First-principles data

| compound | space group | system | functional | remark | result | expt. |
|---|---|---|---|---|---|---|
| zincblende CdTe | - | Ni<sub>Cd</sub>, 1 out of 16 | PBEsol+DMFT | - | maximum long-time d-shell magnetic moment in the paramagnetic phase 0.772 μB; maximum equal-time d-shell moment 1.059 μB | - |
| Bi<sub>3</sub>Te<sub>2</sub>Se<sub>2</sub>(110) surface | C2/m | slab thickness = 4.2 Å | PET-OMAD-S (machine-learned potential) | - | E<sub>surf</sub> 0.3 J/m² | - |
| Ag<sub>2</sub>Au<sub>3</sub>Pt<sub>2</sub>(001) surface | C2/m | slab thickness = 17.0 Å | PBEsol | - | D(E) averaged from about 0.2 eV below to about 0.2 eV above E<sub>F</sub> 0.475 states/eV per atom | - |
| CaBi2TiO6 | R3 | - | HSE06 | - | computed largest E<sub>g</sub> near the Fermi energy 4.180 eV; computed E<sub>gap</sub> (HOMO-LUMO) 4.180 eV | - |
| GaAgSeTe | I2<sub>1</sub>2<sub>1</sub>2<sub>1</sub> | As<sub>Te</sub>, 1 out of 8 | WC | doubtful: it includes the strain energy of another functional's geometry | substitutional energy 0.8 eV | - |
| U<sub>2</sub>CaSrO<sub>8</sub> | P2/m | - | r2SCAN | - | formation energy from the elements -3.5 eV per atom | - |
| CrBa<sub>3</sub>N<sub>3</sub>(0001) surface | P6<sub>3</sub>/m | slab thickness = 5.4 Å | HSE06 | - | computed minimum direct energy gap 0.588 eV | - |
| Ta2W3MoN6 | Cm | neutral N vacancy (next to 1 Ta and 5 W), 36-atom cell | PBEsol | - | D(E) averaged from about 0.4 eV below to about 0.4 eV above E<sub>F</sub> 0.363 states/eV per atom | - |
| In<sub>6</sub>SrBa<sub>4</sub> | P-6m2 | Al<sub>In</sub> (10-fold site), 1 out of 18 | HSE06 | - | D(E) averaged from about 0.4 eV below to about 0.4 eV above E<sub>F</sub> 0.588 states/eV per atom | - |
| Hf<sub>3</sub>S<sub>4</sub>Te<sub>2</sub> | P-3m1 | Te<sub>Hf</sub><sup>0</sup> (3-fold site), 36-atom supercell | rVV10 | - | D(E) averaged from about 0.4 eV below to about 0.4 eV above E<sub>F</sub> 0.197 states/eV per atom | - |
| Ga<sub>3</sub>InP<sub>3</sub>As | Pm | - | GW (G0W0 from HSE06) | - | computed band-gap energy 2.0 eV | - |
| Si<sub>11</sub>C | P3m1 | Ge<sub>C</sub>, 1 out of 4 | GFN1-xTB (tight binding) | - | D(E) averaged from about 0.4 eV below to about 0.4 eV above E<sub>F</sub> 0.122 states/eV per atom | - |
| GaZnAgTe<sub>3</sub> | Cm | - | HSE06 | - | computed minimum direct energy gap 0.903 eV | - |
| GaY<sub>4</sub>TeSe<sub>2</sub> | P2/m | V<sub>Te</sub><sup>0</sup>, relative to the pure elements, supercell of 32 atoms | HSE06 | doubtful: it includes the strain energy of another functional's geometry | formation enthalpy 3.7 eV | - |
| Fe3Al2Si3 | P-1 | Ge substituting for Si (6-fold site), 1 in 12 | OFR2 | - | computed largest E<sub>g</sub> near the Fermi energy 0.297 eV; computed E<sub>gap</sub> (HOMO-LUMO) 0.297 eV | undoped Fe3Al2Si3 (P-1): band gap = 0.18 eV (polycrystal, Arrhenius plot of resistivity) |
| VTaSi<sub>2</sub>As<sub>2</sub> | P4mm | Ta<sub>As</sub><sup>0</sup> (next to 4 As, 4 Ta and 1 V), relative to the pure elements, supercell of 24 atoms | r2SCAN | - | formation enthalpy 3.0 eV | - |
| Rh3Co3Ru2 | P2/m | - | SevenNet-0 (machine-learned potential) | - | average volume per atom 13 Å^3/atom | - |
| ScIn2Al3N6 | Cm | Ge substituting for Al (site 2 of 3), 1 in 9 | r2SCAN | - | substitutional energy 3.9 eV | - |
| Cu<sub>2</sub>YAs<sub>2</sub>(11-20) surface | P-3m1 | slab thickness = 6.0 Å | N12 | doubtful: it includes the strain energy of another functional's geometry | E<sub>surf</sub> 0.9 J/m² | - |
| MnNb<sub>2</sub>Si<sub>2</sub> | P4/mbm | Ge<sub>Si</sub>, 1 out of 12 | HSE06 | not the ground state | D(E) averaged from about 0.4 eV below to about 0.4 eV above E<sub>F</sub> 0.314 states/eV per atom; spin polarization near E<sub>F</sub> 52.31 %; net μ<sub>spin</sub> per cell 19.18 μB; max. atomic spin moment m<sub>s</sub> 3.933 μB | - |
| Zr3C2N | P-3m1 | (10-10) surface, 11.4 Å film | HSE06 | - | D(E) averaged from about 0.2 eV below to about 0.2 eV above E<sub>F</sub> 0.269 states/eV per atom | - |
| W<sub>3</sub>Ta<sub>2</sub>S<sub>5</sub>Se<sub>5</sub> | Cm | V<sub>S</sub><sup>0</sup> (site 2 of 5), relative to the pure elements, supercell of 30 atoms | PET-OMAD-S (machine-learned potential) | doubtful: it includes the strain energy of another functional's geometry | formation enthalpy 3.3 eV | - |
| Ga7P2As4Sb | R3m | Pb substituting for Ga (site 3 of 7), 1 in 21 | r2SCAN+rVV10 | doubtful | net μ<sub>spin</sub> per cell 0.349 μB; max. atomic spin moment m<sub>s</sub> 0.058 μB | - |
| Sc3Al3WO12 | R3 | neutral O interstitial, 38-atom cell, from the pure elements | PBEsol | - | formation enthalpy 2.4 eV | - |
| W<sub>3</sub>Ta<sub>2</sub>C<sub>5</sub> | P-6m2 | V<sub>Ta</sub><sup>0</sup>, 40-atom supercell | PBEsol | - | D(E) averaged from about 0.4 eV below to about 0.4 eV above E<sub>F</sub> 0.365 states/eV per atom | - |
| Rh<sub>2</sub>Ca<sub>2</sub>Sb(100) surface | C2/c | slab thickness = 4.8 Å | optPBE-vdW | doubtful: it includes the strain energy of another functional's geometry | E<sub>surf</sub> 1.2 J/m² | - |
| Rh<sub>9</sub>MoTi<sub>2</sub> | P4/mmm | V<sub>Rh</sub><sup>0</sup> (site 3 of 4), 48-atom supercell | HSE06 | - | D(E) averaged from about 0.4 eV below to about 0.4 eV above E<sub>F</sub> 0.481 states/eV per atom | - |
| marcasite-type RuN<sub>2</sub> | - | H<sub>N</sub>, 1 out of 16 | PBEsol | - | D(E) averaged from about 0.4 eV below to about 0.4 eV above E<sub>F</sub> 0.423 states/eV per atom | - |
| Au<sub>5</sub>MgAs | P4/mmm | - | PBEsol | - | D(E) averaged from about 0.4 eV below to about 0.4 eV above E<sub>F</sub> 0.360 states/eV per atom | - |
| RbLiCl2 | Cmcm | (100) surface, 8.2 Å film | HSEsol | - | computed band-gap energy 5.9 eV | - |
| YbLaO<sub>3</sub> perovskite(100) surface | - | slab thickness = 12.0 Å | r2SCAN | - | mean nearest-neighbour (NN) spacing 2.219 Å; distance between the top and bottom atomic planes of the slab 10.58 Å; shortest interatomic distance 2.112 Å | - |
| wadsleyite (Mg2SiO4) | Imma | Ni substituting for Si, 1 in 4 | r2SCAN | - | net μ<sub>spin</sub> per cell 4 μB; max. atomic spin moment m<sub>s</sub> 2.044 μB | - |